| Compound | Symmetry | System | experimental value | Theory | Remark | Result |
|---|---|---|---|---|---|---|
| WTaSe2Te2 | No. 156 | point defect Sb_Se (next to 3 W), 1 in 8 | - | PET-OMat-S (machine-learned potential) | doubtful: it includes the strain energy of another functional's geometry | substitution energy E_sub 1.7 eV |
| BiSbSe2Te | No. 160 | atomically thin sheet, 1 layer | - | r2SCAN+rVV10 | - | energy of cleavage 0.3 J/m2 |
| GeSi5 | Pm | - | - | MACE-MPA-0 (machine-learned potential) | - | mean atomic volume 21 Å³ per atom |
| CdI2 | - | point defect Al_Cd in a sheet, under +2.25% of biaxial strain in its plane, 14.3% Al | - | GGA-PBE | - | electron affinity 4.1 eV |
| Pb4C3Ge | No. 156 | (11-20) surface, 5.9 Å film | - | GGA-PBE | - | average nearest-neighbor distance ⟨dNN⟩ 2.037 Å; extent of the slab's atomic coordinates along the surface normal 4.817 Å; shortest interatomic distance 1.278 Å |
| ordered W0.5Mo0.5S2 | No. 12 | atomically thin sheet, 3 layers | W0.5Mo0.5S2 (alloy, P63/mmc): optical gap 1.87 eV (1 layer, reflectance contrast at room temperature) | HSE06@PBE | - | calculated bandgap energy 1.6 eV |
| chalcopyrite CuGaTe2 | No. 122 | (1 1 0) surface, 4.3 Å film | - | GGA-PBE | - | electron affinity 3.8 eV |
| MoCoSi | Pnma | - | - | GGA-PBE | - | E_form -0.5 eV per atom |